formula & symmetry & lab value & functional & calculated bandgap [eV] \\
\hline
Ag6ZnF8 & R-3 & - & hybrid DFT (HSE06) & 2.21 \\
AgC4PN4F2 & Pbcm & - & hybrid DFT (HSE06) & 5.39 \\
Tl3KCs2F6 & C2/m & - & DFT (r2SCAN) & 3.87 \\
InAu2 & Cmc2_1 & - & DFT (r2SCAN) & 0.00 \\
Cu12As4S13 & I-43m & Cu12As4S13 (I-43m): band gap 1.75 eV (nanostructure) & hybrid DFT (HSE06) & 0.00 \\
RbPt2O3 & R-3m & - & hybrid DFT (HSE06) & 2.16 \\
HgCs2Te2 & I4/mmm & - & hybrid DFT (HSE06) & 2.38 \\
U2Tl3LiSe6 & C2/m & - & hybrid DFT (HSE06) & 1.71 \\
PdPbP2O7 & Pnma & - & hybrid DFT (HSE06) & 2.54 \\
CsK2Bi & Fm-3m & - & hybrid DFT (HSE06) & 1.07 \\
Eu3ReO6(BO3) & P63 & - & DFT (r2SCAN) & 0.00 \\
Zn2NaCs3Cl8 & P-3m1 & - & hybrid DFT (HSE06) & 6.11 \\
Al2TlCsCl8 & R-3 & - & hybrid DFT (HSE06) & 5.93 \\
FeMnMg30O32 & Pmmm & - & hybrid DFT (HSE06) & 3.84 \\
LiBSe2 & I-42d & - & hybrid DFT (HSE06) & 2.83 \\
Np2HgBr6 & P-31m & - & r²SCAN+rVV10 & 1.88 \\